Task: estimate the PET-OMAD-S (machine-learned potential) result for monoclinic MoS12Sr2W3 (space group C2).
Answer: average volume per atom 23.0 Å3/atom

Q: What does PBEsol give for LuTlS2 (space group R-3m)?
A: The average volume per atom is 24.0 Å3/atom.

Q: What does r²SCAN give for monoclinic AuIrTi (space group C2/m)?
A: The average volume per atom is 15.8 Å3/atom.

Task: estimate the HSE06 result for hexagonal KSbZn (space group P-6m2).
Answer: average volume per atom 32.2 Å3/atom
Experimentally, KSbZn (P63/mmc) has a volume of 31.24 Å³/atom (diffraction).

Q: What does PET-OMat-S (machine-learned potential) give for monoclinic MnMo2Nb8Re (space group C2/m)?
A: The average volume per atom is 17.0 Å3/atom.

Task: estimate the HSE06 result for InGa2BP4 (space group Pm).
Answer: average volume per atom 19.0 Å3/atom

Q: What does PET-OMat-S (machine-learned potential) give for orthorhombic Ag6La7NdRh2 (space group Fmm2)?
A: The average volume per atom is 27.6 Å3/atom.

Q: What does r²SCAN give for orthorhombic LaLu3Ni4Sn2 (space group Amm2)?
A: The average volume per atom is 19.5 Å3/atom.

Task: estimate the r²SCAN result for rhombohedral Ag2Mg2Sn2Sr (space group R-3m).
Answer: average volume per atom 24.4 Å3/atom

Task: estimate the r²SCAN result for tetragonal GeMoRh6 (space group P4/mmm).
Answer: average volume per atom 14.0 Å3/atom

Task: estimate the r²SCAN result for orthorhombic AcNaPb2S3Se (space group Imm2).
Answer: average volume per atom 27.6 Å3/atom

Task: estimate the EAM (force field) result for Au6CuAl2 (space group Fmmm) (remark: doubtful: it relaxed to a cell whose proportions differ from the given one's by over 8%).
Answer: average volume per atom 16.5 Å3/atom

Task: estimate the PBEsol result for orthorhombic As3Cs2 (space group Fmmm).
Answer: average volume per atom 38.8 Å3/atom

Q: What does rVV10 give for monoclinic Sn2Te (space group P21/m)?
A: The average volume per atom is 37.9 Å3/atom.

Task: estimate the r²SCAN result for orthorhombic MoPdRh7 (space group Imm2).
Answer: average volume per atom 14.0 Å3/atom

Task: estimate the HSE06 result for tetragonal Br5Cs2FRe (space group I4mm) (remark: not the ground state).
Answer: average volume per atom 36.0 Å3/atom